{"formula": "cubic perovskite LaAlO3", "lab value": "volume 11.11 Å³/atom (diffraction)", "xc": "DFT (PBEsol)", "volume [Å³ per atom]": 10.7}